ordered Sc$_{0.5}$Al$_{0.5}$N [R$\bar{3}$m], +2% uniaxial strain along [11-20] by AM05 → calculated E$_{g}$ (direct) 2.448 eV
Pb3S2Se [I4/mmm], -0.5% biaxial strain in the (001) plane by DFT (PBEsol) → cell length a 4.204 Å, unit-cell parameter c 17.92 Å, theoretical density 8.018 g cm⁻³, mean NN distance 2.945 Å, shortest Se–neighbor distance in the first coordination shell 2.973 Å, largest Se–ligand distance in the first coordination shell 3.044 Å
marcasite-type RuAs$_{2}$ [Pnnm], +0.8% biaxial strain in the (001) plane by GW (G0W0@PBE) → calculated bandgap 0.80 eV [observed: unstrained RuAs2 (Pnnm): band gap = 0.69 eV (powder, temperature-dependent resistivity)]
δ-VN by DFT (PBEsol) (remark: doubtful) → elastic modulus C$_{11}$ 694.7 GPa [observed: VN (Fm-3m): C11 = 533 GPa (film, line-focus acoustic microscopy)]
Si$_{2}$CGe [R3m] by DFT (PBEsol) → cell volume per atom 14.8 Å³ per atom
ordered Cd$_{0.25}$Zn$_{0.75}$O [Pm] by DFT (PBE) → theoretical density 5.742 g cm⁻³, mean NN distance 2.021 Å, cell length a 5.452 Å, cell length b 3.355 Å, unit-cell parameter c 5.889 Å, β (conventional cell) 90.37 deg
MnFe3Ni12 [P4/mmm] by SevenNet-0 (machine-learned potential) → elastic modulus C$_{44}$ 76.84 GPa, Voigt-Reuss-Hill Poisson ratio ν$_{VRH}$ 0.354, polycrystalline longitudinal sound velocity 5.392 km s⁻¹, S-wave velocity of the polycrystalline material 2.562 km s⁻¹, Debye characteristic temperature from elastic data 384.6 K
VTi3Si3Ge [Pm] by DFT (PBEsol) → cell volume per atom 14.4 Å³ per atom
AgGaO$_{2}$ (silver gallium oxide) [R3m] by DFT (PBEsol) → mean Fermi velocity ⟨v$_{F}$⟩ 1.309 10⁵ m/s
MoCo$_{2}$Si$_{6}$ (molybdenum cobalt silicide) [P$\bar{3}$m1], at 5 GPa by rev-vdW-DF2 → electronic DOS in a window of about ±0.2 eV centered on the Fermi energy 0.359 states/eV per atom
ordered Ge$_{1.5}$Si$_{1.5}$N$_{4}$ [R3], -0.8% biaxial strain in the (10-10) plane by PBE0@PBE → calculated bandgap 5.41 eV
SrTi$_{2}$SnO$_{6}$ (strontium titanium tin oxide) [P4/mmm] by DFT (PBEsol) → incompressibility 189 GPa